| Compound | Symmetry | System | Method | V/N [Å³/atom] | measured |
|---|---|---|---|---|---|
| La₄Pd₁₂Sb | Im-3m, No. 229 | - | DFT (r2SCAN) | 19 | - |
| VO₂F | Cc, No. 9 | - | r²SCAN+rVV10 | 12 | - |
| L-SbOF | - | - | optB86b-vdW | 17 | volume 16.62 Å³/atom (diffraction) |
| Cs₂K₈U₅O₂₀ | I4/m, No. 87 | - | r²SCAN+rVV10 | 18 | - |
| MgGaGe | P4/nmm | - | DFT (r2SCAN) | 20 | - |
| Sc₂WN₄ | Fd-3m, No. 227 | - | DFT (r2SCAN) | 12 | - |
| KBH4 | P-4m2 | - | DFT (r2SCAN) | 12 | KBH4 (P42/nmc): volume 12.01 Å³/atom (diffraction) |
| InOCl | Pmmn, No. 59 | - | vdW-DF3-opt2 | 20 | - |
| ThAu₂Al₂ | I4/mmm, No. 139 | - | DFT (r2SCAN) | 20 | - |
| half-Heusler HoNiSb | - | - | DFT (r2SCAN) | 21 | volume 20.46 Å³/atom (diffraction) |
| AuIr₂S₄ | P2/m, No. 10 | - | DFT (r2SCAN) | 22 | - |
| GaAl₃N₄ | P-3m1, No. 164 | - | hybrid DFT (HSE06) | 9 | - |
| KCdSb | P6₃/mmc, No. 194 | - | DFT (r2SCAN) | 35 | - |
| MnBe₂ | Fd-3m, No. 227 | - | DFT (r2SCAN) | 9 | - |
| Ni₄Be₃Si₃ | P3m1, No. 156 | - | DFT (r2SCAN) | 11 | - |
| Sn2(BF4)F3 | C2/c | - | DFT (r2SCAN) | 16 | Sn2(BF4)F3 (P21/c): volume 16.80 Å³/atom (diffraction) |
| RbK7ZnSn | P3m1 | - | DFT (r2SCAN) | 64 | - |
| Rb₂TlSbSe₃ | P2₁3, No. 198 | - | r²SCAN+rVV10 | 34 | - |
| NaTl2VO4 | Imm2 | - | DFT (r2SCAN) | 20 | - |
| Cs₂HfF₆ | P-3m1, No. 164 | - | r²SCAN+rVV10 | 19 | volume 19.65 Å³/atom (diffraction) |
| Na4Au3 | I-43d | - | DFT-PBEsol | 23 | - |
| TlMg2SbTe4 | R-3m | - | r²SCAN+rVV10 | 31 | - |
| KNaZn₂P₂ | Pmma, No. 51 | - | r²SCAN+rVV10 | 22 | - |
| Bi₂Te₃ | R-3m, No. 166 | - | DFT-PBE | 37 | volume 33.95 Å³/atom (diffraction) |
| PdAu₄ | I4/m, No. 87 | - | DFT (r2SCAN) | 17 | - |
| LuZn2In | Fm-3m | - | DFT (r2SCAN) | 19 | - |
| CuInGeSe₄ | I-4, No. 82 | - | DFT (r2SCAN) | 25 | - |
| ScMoC2 | P63/mmc | - | DFT (r2SCAN) | 11 | - |
| Na₂Be₂AsP | Pmma, No. 51 | - | DFT (r2SCAN) | 18 | - |
| LiAtCl₆ | R-3, No. 148 | - | r²SCAN+rVV10 | 25 | - |
| LiHoCu₂Cl₆ | Pmn2₁, No. 31 | non-spin-polarized | DFT (r2SCAN) | 24 | - |
| Ba₃Ga₃Si₂AsO₁₄ | P321, No. 150 | - | DFT-PBEsol | 14 | - |